DFT results

At the PET-MAD-S 1.6+D3(BJ) (machine-learned potential) level, Zn5Mg3O8 in Cm, #8 (-0.75% isotropic strain within the (100) plane) shows an average volume per atom of 12 A^3/atom.

According to PBEsol, RbSbO2 in C2/c, #15 (lattice parameters set to CsSbO2 values) has an electron band mass of 0.86 m_0.

At the PBEsol level, a sheet of GaSe (remark: without LO-TO splitting) shows an ω_max(Γ) of 312 cm⁻¹.

According to SevenNet-0 (machine-learned potential), a free-standing 2D crystal of tin(IV) selenide (SnSe2) has a min. optical phonon freq. at Γ (imag. as negative) of 107.5 cm⁻¹.

At the PBE+D3(BJ)+SOC level, CdI2-type magnesium diiodide (+2.25% shear deformation between [1-100] and [11-20]) shows an E_strained − E_unstrained of 0.960 meV per atom and a τ_shear of 0.425 GPa.

At the PBEsol level, Bi2AgCoY2 in R3m, #160 (-2% isotropic strain within the (0001) plane) shows an out-of-plane strain normal to (0001) of 1.720 %.

According to PET-MAD-S 1.6 (machine-learned potential), rutile SnO2 in P42/mnm (-2.4% biaxial strain in the (110) plane) has an E_strained − E_unstrained of 25.48 meV per atom and an average in-plane normal stress (+ tensile, − compressive) of -14.76 GPa.

According to r2SCAN, Sn3Ge2SiN8 in Pm, #6 (-1% isotropic strain within the (001) plane) has an E_strained − E_unstrained of 2.393 meV per atom and an average in-plane normal stress (+ tensile, − compressive) of -2.495 GPa.

At the rev-vdW-DF2 level, AlBSb2 in Pmma (at 1.5 GPa) shows a longest Sb bond length in the first coordination shell of 2.342 angstrom and a relative volume change of -16.92 %.

According to PET-OMat-S (machine-learned potential), Cd2Na5As3 in I4/mmm, #139 has an E_f of -0.3 eV/atom.

At the PBE level, Zr3Hf2O10 in I4/mmm, #139 (+2% isotropic strain within the (001) plane) (remark: doubtful) shows an E_strained − E_unstrained of 15.39 meV per atom.

At the WC level, Pd2NdSi2 in I4/mmm, #139 (+0.8% isotropic strain within the (001) plane) shows a density of states N(E) averaged over approximately EF ± 0.2 eV of 3.347 states/eV per atom, a spin polarization around the Fermi energy of 81.54 % and a maximum site-projected spin moment of 3.189 μB.

At the MACE-MPA-0 (machine-learned potential) level, Hg3SeTe2 in P-3m1, #164 (lattice parameters set to Pb3SeTe2 values) shows a min. optical phonon freq. at Γ (imag. as negative) of -80.36 cm⁻¹.

According to PBE+U, nickel monoxide (NiO) in R-3m, #166 has an elastic stiffness coefficient c44 of 117.5 GPa, a maximum site-projected spin moment of 1.710 μB, a ν (Hill average) of 0.270, a longitudinal acoustic velocity (polycrystalline average) of 7.276 km/s, a transverse sound velocity vt of the polycrystalline aggregate of 4.083 km/s and a Debye temperature ΘD from the average sound velocity of 637.4 K. In experiments on NiO (R-3m), the ordered moment is 2 μB (rhombohedral, for Ni, neutron diffraction), the Poisson's ratio is 0.278 (trigonal, single crystal, 296 K, Hill average from single-crystal constants, ultrasonic pulse), the longitudinal speed of sound is 6.58 km/s (trigonal, single crystal, 296 K, Hill average from single-crystal constants, ultrasonic pulse), the transverse speed of sound is 3.651 km/s (trigonal, single crystal, 296 K, Hill average from single-crystal constants, ultrasonic pulse) and the Debye temperature is 579.2 K (trigonal, single crystal, 296 K, from elastic constants, ultrasonic pulse).

At the revPBE level, B2 cobalt monoaluminide (under an applied pressure of 5 GPa) (remark: without LO-TO splitting) shows an ω_max(Γ) of 346 cm⁻¹.

According to LDA, Ga2InPAs2 in I-4m2, #119 has a transverse sound velocity vt of the polycrystalline aggregate of 2.773 km/s and a Debye temperature ΘD from the average sound velocity of 322.8 K.

According to EAM (force field), PdCoFe6 in Amm2, #38 (+1.5% shear deformation between [100] and [010]) has an E_strained − E_unstrained of 0.976 meV per atom and a τ_shear of 1.748 GPa.

At the PBEsol level, PdPt3GeSi3 in Pm, #6 (ε_[010] = -3.6%, uniaxial) shows a density of states N(E) averaged over approximately EF ± 0.2 eV of 0.251 states/eV per atom, an E_strained − E_unstrained of 8.223 meV per atom and a uniaxial normal stress (compression negative) of -4.545 GPa.

According to SCAN, WSSe in R3m (-0.75% biaxial strain in the (0001) plane) has a theoretical Eg (direct) of 1.982 eV. As measured, WSSe (alloy, P63/mmc) has an optical gap of 1.77 eV (1 layer, micro-photoluminescence peak).

According to PBE, ZrHfN2 in C2/m, #12 (C2/m atomic arrangement) (remark: doubtful: it includes the strain energy of another functional's geometry) has an energy per atom referenced to the C2 atomic arrangement of -0.013 meV per atom.

According to PBEsol, Sn2Ge5Si in P3m1 has a density of states N(E) averaged over approximately EF ± 0.2 eV of 0.120 states/eV per atom.

According to PBEsol, Al5Mg2 in I4/mmm, #139 (ε_[110] = -1.2%, uniaxial) has an a of 2.916 angstrom, a lattice parameter c of 29.02 angstrom, a ρ of 2.470 g/cm3, an average distance from each atom to its closest neighbor of 2.861 angstrom, a shortest Mg–neighbor distance in the first coordination shell of 2.916 angstrom and a longest Mg bond length in the first coordination shell of 3.019 angstrom.

According to PBEsol, paraelectric LN (under an applied pressure of 6 GPa) has an a of 5.123 angstrom, a lattice parameter c of 13.47 angstrom, a ρ of 4.811 g/cm3 and an average distance from each atom to its closest neighbor of 1.926 angstrom. As measured, LiNbO3 (R-3c) at ambient pressure has a = 5.138, c = 13.499 Å (diffraction). As measured, LiNbO3 (R3c) at ambient pressure has a density of 4700 kg/m³, or 4.7 g/cm³ (single crystal, trigonal 3m).

At the PBEsol level, CaF2-type nickel disilicide (+3% isotropic strain within the (110) plane) shows a density of states N(E) averaged over approximately EF ± 0.2 eV of 0.319 states/eV per atom, an avg. Fermi velocity vF of 6.437 10⁵ m/s and an average in-plane normal stress (+ tensile, − compressive) of 7.064 GPa.

According to HSE06@PBE, sodium niobium oxide (NaNbO3) in R3m, #160 has a theoretical band-gap energy of 4.1 eV. When NaNbO3 (orthorhombic perovskite, Pbcm) is measured, the band gap is 3.45 eV.

According to LDA, SnInAg6 in P4/mmm, #123 (remark: without LO-TO splitting) has an ω_max(Γ) of 162 cm⁻¹.

According to MACE-MPA-0 (machine-learned potential), Ga2NaKTe4 in I422, #97 (ε_[110] = -1%, uniaxial) has an average volume per atom of 32 A^3/atom.

According to PET-OMat-S (machine-learned potential), CsAlO2 in Fd-3m (+2% biaxial strain in the (001) plane) has an average volume per atom of 18 A^3/atom. As measured, unstrained CsAlO2 (Fd-3m) has a volume of 16.60 Å³/atom (diffraction).

According to LAK, Ta6NbC7 in R-3m (at 9 GPa) has an average volume per atom of 11 A^3/atom.

At the PET-OMat-S (machine-learned potential) level, FeLi2P2S6 in P312, #149 shows an E_f of -0.6 eV/atom.

According to PBEsol, a free-standing 2D crystal of lanthanum oxide chloride (LaOCl) has an ionisation energy of 7.1 eV.

According to PBEsol, VNaO2 in C2/m, #12 (+2.4% isotropic strain within the (100) plane) has a net magnetic moment μ of 0.0 μB/atom.